Computed values

[r2SCAN50] Cu3VSe2Te2 (Cmm2), neutral Cu-on-Te antisite, 32-atom cell (remark: doubtful: the cells may be in different spin or electronic states, so their differences needn't come from the stated change): computed widest gap in the density of states around E_F = 1.872 eV, computed electronic gap between occupied and empty levels = 1.872 eV
[HSE06+D3(BJ)] Mo4S7Te (#156), Re_Mo (site 4 of 4), 1 out of 12: computed widest gap in the density of states around E_F = 0.815 eV, computed electronic gap between occupied and empty levels = 0.000 eV
[r2SCAN+rVV10] ZnWO4 (#13): computed widest gap in the density of states around E_F = 3.269 eV, computed electronic gap between occupied and empty levels = 3.269 eV
[HSE06 hybrid DFT] Zn2SiO4 (I-42d), Cr substituting for Si, 1 in 4: computed widest gap in the density of states around E_F = 3.413 eV, computed electronic gap between occupied and empty levels = 3.413 eV, total magnetic moment per cell = 2 μ_B, max. atomic spin moment m_s = 1.646 μ_B [experiment: undoped Zn2SiO4 (willemite, R-3): band gap 5.4 eV]
[HSE06 hybrid DFT] ScSi2TaO8 (#82), neutral O_i, calculated in a cell of 24 atoms: computed widest gap in the density of states around E_F = 5.063 eV, computed electronic gap between occupied and empty levels = 5.063 eV
[r2SCAN meta-GGA] Cd5HgTe6 (#146), neutral V_Cd (site 1 of 3), calculated in a cell of 24 atoms (remark: doubtful: the moment doesn't fit the electron count, so bands are partly filled on this k-mesh): computed widest gap in the density of states around E_F = 0.802 eV, computed electronic gap between occupied and empty levels = 0.000 eV
[DFT (PBEsol)] Hf2GeSiO8 (#65), neutral O_i, calculated in a cell of 24 atoms: computed widest gap in the density of states around E_F = 2.293 eV, computed electronic gap between occupied and empty levels = 2.293 eV
[HSE06+D3(BJ)] rhombohedral InSe, Pt_Se (site 2 of 2), 1 out of 14: computed widest gap in the density of states around E_F = 1.358 eV, computed electronic gap between occupied and empty levels = 1.358 eV [experiment: undoped InSe (R3m): band gap 1.26 eV (300 K, Photoluminescence)]
[HSE06 hybrid DFT] Cu2ZnSnSSe3 (#1), Cl_S, 1 out of 4 (remark: doubtful): computed widest gap in the density of states around E_F = 0.362 eV [experiment: Cu2ZnSn(S0.25Se0.75)4 (alloy, kesterite, I-4): optical gap 1.1 eV (film, solar cell absorber, S/(S+Se) ratio by EDS, external quantum efficiency)]
[HSE06 hybrid DFT] BaMnZnF6 (#149): computed widest gap in the density of states around E_F = 4.717 eV, computed electronic gap between occupied and empty levels = 4.717 eV, max. atomic spin moment m_s = 4.642 μ_B
[rSCAN] gamma-TeO2, Pd_Te, doped with 25% palladium: computed widest gap in the density of states around E_F = 1.887 eV, computed electronic gap between occupied and empty levels = 0.000 eV [experiment: undoped TeO2 (amorphous): optical gap 3.79 eV (bulk glass)]
[HSE06 hybrid DFT] Ba2Nb2O7 (#12), Sr_Ba, 1 out of 6: computed widest gap in the density of states around E_F = 5.865 eV, computed electronic gap between occupied and empty levels = 5.865 eV
[HSE06 hybrid DFT] Cd8S7Se (#160): computed widest gap in the density of states around E_F = 1.686 eV, computed electronic gap between occupied and empty levels = 1.686 eV
[HSE06 hybrid DFT] RbKMg2Bi2 (#99): computed widest gap in the density of states around E_F = 0.904 eV, computed electronic gap between occupied and empty levels = 0.904 eV
[DFT (PBEsol)] In2Ga2Se3Te, neutral V_Se (site 2 of 3) in a sheet, calculated in a cell of 32 atoms: computed widest gap in the density of states around E_F = 1.072 eV, computed electronic gap between occupied and empty levels = 1.072 eV
[HSE06 hybrid DFT] MgZnO2 (#156): computed widest gap in the density of states around E_F = 3.521 eV, computed electronic gap between occupied and empty levels = 3.521 eV [experiment: Mg0.5Zn0.5O (alloy): band gap 4.5 eV (film)]
[B3LYP] Ga3Al2N2P3 (#119), neutral Ga_Al, calculated in a cell of 50 atoms: computed widest gap in the density of states around E_F = 1.275 eV, computed electronic gap between occupied and empty levels = 1.275 eV
[DFT (PBEsol)] wolframite-type ScTaO4, Al_Ta, 1 out of 4: computed widest gap in the density of states around E_F = 3.677 eV, computed electronic gap between occupied and empty levels = 0.000 eV
[HSE06 hybrid DFT] FrPbCO3F (#187), neutral V_Fr, calculated in a cell of 28 atoms (remark: doubtful: the k-mesh, or the interpolation on it, may be too coarse): computed widest gap in the density of states around E_F = 4.512 eV
[RS-DDH] AgGaSe2O8 (#12), neutral V_O (site 1 of 3), calculated in a cell of 48 atoms: computed widest gap in the density of states around E_F = 4.343 eV, computed electronic gap between occupied and empty levels = 4.343 eV
[RS-DDH] MgInAlTe4 (#82): computed widest gap in the density of states around E_F = 2.170 eV, computed electronic gap between occupied and empty levels = 2.170 eV
[DD-PBE0] Cu2TeBr6 (R-3), neutral Cu vacancy, 36-atom cell: computed widest gap in the density of states around E_F = 1.767 eV, total magnetic moment per cell = 1 μ_B, max. atomic spin moment m_s = 0.307 μ_B
[DFT-LDA] Ga8P7As (#42), Sb_P (site 3 of 3), 1 out of 14: computed widest gap in the density of states around E_F = 0.939 eV, computed electronic gap between occupied and empty levels = 0.939 eV
[HSE06 hybrid DFT] Ga3Al2BAs6 (P1), Ge substituting for Al (site 1 of 2), 1 in 4: computed widest gap in the density of states around E_F = 0.586 eV, computed electronic gap between occupied and empty levels = 0.000 eV